compound; space group; system; functional; remark; result; experimental value
rhombohedral Cs2ZnSeSO6; No. 166; -0.5% isotropic strain within the (0001) plane; DFT-PBEsol; -; mean electron effective mass 0.56 m_e; -
monoclinic PbSnS2; No. 8; -; DFT-HSE06; doubtful: the step to a band edge, which was taken from another method's bands, may not hold here; computed band gap 0.36 eV; PbSnS2 (Pnma): optical gap 1.05 eV
monoclinic Sr2ZrSnO6; No. 12; -; DFT-PBEsol; doubtful: it includes the strain energy of another functional's geometry; formation energy -2.87 eV/atom; -
chalcopyrite CuGaSe2; I-42d; -; PBEsol+U; -; computed band gap 0.42 eV; band gap 1.63 eV (chalcopyrite, 298 K)
orthorhombic Cs3KRb2Cl3Br3; No. 35; +3.6% isotropic strain within the (010) plane; HSE06@PBE; -; computed smallest direct gap 5.157 eV; -
orthorhombic NbWO5; No. 47; -; WC; -; volume 13.5 Å³/atom; -
ahrensite (Fe2SiO4); -; +3% isotropic strain within the (001) plane; PET-OMat-S (machine-learned potential); -; "energy relative to the unstrained cell 8.201 meV/atom; mean in-plane stress, positive in tension 4.376 GPa"; -
CuAu-type LiBi; -; under an applied pressure of 4 GPa; DFT-PBEsol; -; lowest optical phonon at the zone centre (negative if imaginary) 230.2 cm⁻¹; -
trigonal ordered AlSe0.625S0.375; No. 156; -; PBE+D3(BJ); -; mean electron effective mass 0.67 m_e; -
low cristobalite (SiO2); -; -; HSE06@PBE; -; computed band gap 7.33 eV; SiO2 (P3221): optical gap 9.65 eV (low-loss EELS onset)
trigonal Si3Ge2Sn; No. 156; +3.6% isotropic strain within the (0001) plane; GFN1-xTB (tight binding); -; volume 25.5 Å³/atom; -
orthorhombic Ti4V3MoN4; No. 25; -; PET-MAD-S 1.6 (machine-learned potential); -; "shear modulus (Hill average) 97.31 GPa; Young's modulus (Hill average) 250.9 GPa"; -
trigonal InBSb2; No. 156; under an applied pressure of 3 GPa; WC; -; "density of states within about 0.2 eV of the Fermi level 0.277 states/eV per atom; mean Fermi velocity 5.489 10⁵ m/s"; -
α′-Ag3In; Pm-3m; +1.5% biaxial strain in the (110) plane; SevenNet-l3i5 (machine-learned potential); -; volume 19.2 Å³/atom; unstrained Ag3In (Pm-3m): volume 17.79 Å³/atom (diffraction)
Sc3In2N5; Immm; at 5 GPa; DFT (LDA); -; volume 11.2 Å³/atom; -
cubic SmFe4P12; No. 204; -; DFT-PBE; -; volume 13.9 Å³/atom; -
Co2PtPd2Ni3; Pmm2; +4.5% shear strain between [001] and [100]; PET-OMat-S (machine-learned potential); -; "energy relative to the unstrained cell 8.677 meV/atom; shear stress 4.876 GPa"; -
tetragonal HgSn4S2Te3; No. 107; under an applied pressure of 1 GPa; DFT-PBEsol; -; density of states within about 0.2 eV of the Fermi level 0.304 states/eV per atom; -
rhombohedral Fe2Co4PbSi; No. 166; -0.5% isotropic strain within the (0001) plane; PET-OMat-S (machine-learned potential); -; "energy relative to the unstrained cell 0.507 meV/atom; mean in-plane stress, positive in tension -1.280 GPa"; -
rhombohedral Nb2Si3C5; No. 160; -; DFT-PBE; -; density of states within about 0.2 eV of the Fermi level 0.239 states/eV per atom; -
orthorhombic MnCoPdNi; No. 47; +1% biaxial strain parallel to (001), zero out-of-plane strain; DFT (LDA); doubtful; mean Fermi velocity 2.243 10⁵ m/s; -
MgPbO2; -; two-dimensional crystal, ε_biax = +1% in plane; DFT-PBEsol; -; "energy relative to the unstrained cell 2.060 meV/atom; mean in-plane stress, positive in tension 2.873 N/m"; -
L12 PdCu3; -; in the AuCu3 lattice; EAM (force field); -; "shear modulus (Hill average) 22.68 GPa; Young's modulus (Hill average) 63.73 GPa; elastic constant C11 122.7 GPa; elastic constant C12 106.0 GPa; elastic constant C44 43.17 GPa; Poisson's ratio (Hill average) 0.405"; -
tetragonal ordered Mg0.5Zn0.5O; No. 123; +1.5% biaxial strain parallel to (001), zero out-of-plane strain; HSE06@PBE; -; computed smallest direct gap 4.268 eV; Mg0.5Zn0.5O (alloy, P63mc): band gap 4.5 eV (film)
tetragonal CoNi6Cu; No. 123; -; DFT-PBE; doubtful: it includes the strain energy of another functional's geometry; formation energy 0.03 eV/atom; -
orthorhombic Ta2S5; No. 65; -; HSE03; -; computed band gap 0.00 eV; -
hexagonal ZrWC2; No. 187; -; DFT (LDA); -; volume 10.9 Å³/atom; -
cubic RuNiSi; No. 216; -; DFT-r2SCAN; -; "shear modulus (Hill average) 6.16 GPa; Young's modulus (Hill average) 18.29 GPa; elastic constant C11 223.3 GPa; elastic constant C12 199.7 GPa; elastic constant C44 3.85 GPa; Poisson's ratio (Hill average) 0.485"; -
monoclinic Ba2Al4AsP3; No. 4; -1.5% axial strain in the [100] direction; PBE+D4; -; "hole mass (harmonic mean over directions) 0.727 m_e; energy relative to the unstrained cell 1.025 meV/atom; uniaxial stress, positive in tension -0.892 GPa"; -
tetragonal Fe2PtPd; No. 139; -; r2SCAN+rVV10; -; "density of states within about 0.2 eV of the Fermi level 0.601 states/eV per atom; mean Fermi velocity 4.677 10⁵ m/s; spin polarisation near the Fermi level -57.84 %; largest spin moment on one atom 3.252 μB"; -
trigonal Ta3Mo3Si2C4; No. 156; -; DFT-PBEsol; -; density of states within about 0.4 eV of the Fermi level 0.481 states/eV per atom; -
2H-SnS2; No. 164; -3.6% isotropic strain within the (0001) plane; PBE+D3(BJ); -; "energy relative to the unstrained cell 29.86 meV/atom; mean in-plane stress, positive in tension -6.196 GPa"; -